Q: What does DFT (r2SCAN) give for BaTa2V2O11 (R-3m, rhombohedral)?
A: The net magnetic moment μ is 0.0 Bohr magnetons per atom.

Q: What does DFT (PBEsol) give for NaFeSn2O6 (C2/c) (+0.8% biaxial strain in the (001) plane) (remark: not the ground state)?
A: The net magnetic moment μ is 0.5 Bohr magnetons per atom.

Task: estimate the DFT (PBE) result for CoTi (Pm-3m, cubic) (same cell size and shape as CoFe).
Answer: net magnetic moment μ 0.2 Bohr magnetons per atom

Q: What does DFT (PBE) give for IrCo (R-3m, rhombohedral) (ε_biax = -2.4% in the (0001) plane, all other strains zero)?
A: The net magnetic moment μ is 0.0 Bohr magnetons per atom.

Task: estimate the DFT (PBE) result for HfTiCoSi2 (I-4m2, tetragonal).
Answer: net magnetic moment μ 0.2 Bohr magnetons per atom

Task: estimate the AM05 result for LiCoF4 (P21/c, monoclinic) (remark: not the ground state).
Answer: net magnetic moment μ 0.7 Bohr magnetons per atom

Experiment gives CrAs (zincblende, F-43m) a saturation moment per atom of 1.5 μB (film, 300 K, epitaxial on GaAs(001), field in plane, SQUID magnetometry).
Task: estimate the DFT (PBE) result for MnP-type chromium arsenide (ε_biax = -2.4% in the (100) plane, all other strains zero).
Answer: net magnetic moment μ 1.2 Bohr magnetons per atom

Q: What does DFT (PBE) give for Mn2NiCuSb2 (R3m)?
A: The net magnetic moment μ is 1.5 Bohr magnetons per atom.

Q: What does DFT (PBEsol) give for FeCo2Sn3 (Cmmm, orthorhombic) (-1% strain applied along the [100] axis)?
A: The net magnetic moment μ is 0.3 Bohr magnetons per atom.

Task: estimate the DFT (PBE) result for Fe3PbSn (R-3m) (+5.4% shear strain between [0001] and [1-100]).
Answer: net magnetic moment μ 1.3 Bohr magnetons per atom

Q: What does DFT (PBE) give for NiPtCo (P3m1, trigonal) (remark: not the ground state; doubtful)?
A: The net magnetic moment μ is 0.0 Bohr magnetons per atom.

Q: What does PBE+U give for Cr2Se3O9 (P63/m, hexagonal)?
A: The net magnetic moment μ is 0.0 Bohr magnetons per atom.

In the lab, BiFeO3 (perovskite) shows a saturation moment per atom of 0.01 μB (in a saturating field, 5 K, weak ferromagnetism of canted antiferromagnet, epitaxial film, SQUID magnetometry).
Q: What does DFT-LDA give for rhombohedral BiFeO3 (R3c) (+1% biaxial strain in the (0001) plane)?
A: The net magnetic moment μ is 0.0 Bohr magnetons per atom.

Task: estimate the HSE03 result for VSn2S6 (P-3m1) (+2% biaxial strain in the (0001) plane).
Answer: net magnetic moment μ 0.1 Bohr magnetons per atom

Q: What does HSEsol give for sodium chromite (NaCrO2) (C2/m, monoclinic)?
A: The net magnetic moment μ is 0.0 Bohr magnetons per atom.

Q: What does DFT (PBE) give for zeta phase FeZn13 ((001) in-plane biaxial strain of -2%)?
A: The net magnetic moment μ is 0.1 Bohr magnetons per atom.

Task: estimate the AM05 result for Fe7Pt8Co (Cmmm, orthorhombic).
Answer: net magnetic moment μ 1.6 Bohr magnetons per atom

Q: What does DFT (PBEsol) give for VTaSe4 (P-6m2, hexagonal)?
A: The net magnetic moment μ is 0.1 Bohr magnetons per atom.

Task: estimate the DFT (PBE) result for V3NiAl2B (Fd-3m, cubic).
Answer: net magnetic moment μ 0.0 Bohr magnetons per atom

Task: estimate the DFT-LDA result for BaCaRu2O6 (P4/mmm, tetragonal).
Answer: net magnetic moment μ 0.2 Bohr magnetons per atom

Task: estimate the DFT (r2SCAN) result for Mn3Co3Pt2 (P4mm) (+1.2% uniaxial strain along [110]) (remark: not the ground state).
Answer: net magnetic moment μ 2.3 Bohr magnetons per atom

Q: What does DFT-LDA give for Fe3N4 (Fd-3m, cubic)?
A: The net magnetic moment μ is 0.4 Bohr magnetons per atom.

Task: estimate the MS2 result for MnFe2 (Cmmm).
Answer: net magnetic moment μ 1.7 Bohr magnetons per atom

In experiments on unstrained Ni0.5Pt0.5 (alloy, Fm-3m), the saturation moment per atom is 0.22 μB (average moment per atom).
Task: estimate the DFT (PBE) result for NiPt (P2) (+1.6% uniaxial strain along [001]).
Answer: net magnetic moment μ 0.5 Bohr magnetons per atom

Task: estimate the WC result for NbTiV2O8 (Pm, monoclinic).
Answer: net magnetic moment μ 0.2 Bohr magnetons per atom

Q: What does DFT (PBE) give for Ag2Co2AlGaO6 (Pmm2, orthorhombic) (remark: not the ground state)?
A: The net magnetic moment μ is 0.5 Bohr magnetons per atom.

Task: estimate the DFT (r2SCAN) result for iron orthosilicate (Fe2SiO4) (Pnma, orthorhombic).
Answer: net magnetic moment μ 0.0 Bohr magnetons per atom

Task: estimate the DFT (r2SCAN) result for Li3FeAs2O8 (C2/c).
Answer: net magnetic moment μ 0.4 Bohr magnetons per atom

Task: estimate the DFT (PBEsol) result for Ag2Co3 (R-3m, rhombohedral).
Answer: net magnetic moment μ 1.0 Bohr magnetons per atom

Task: estimate the DFT (r2SCAN) result for Li2FeCoO4 (I-4m2, tetragonal).
Answer: net magnetic moment μ 0.6 Bohr magnetons per atom

Task: estimate the DFT (PBE) result for cerium hexaboride (CeB6) (Pm-3m, cubic) (-0.5% strain applied along the [111] axis).
Answer: net magnetic moment μ 0.1 Bohr magnetons per atom

Q: What does PBE+D2 give for Co2RuSi (Fm-3m, cubic) (same cell size and shape as Co2FeSi)?
A: The net magnetic moment μ is 0.8 Bohr magnetons per atom.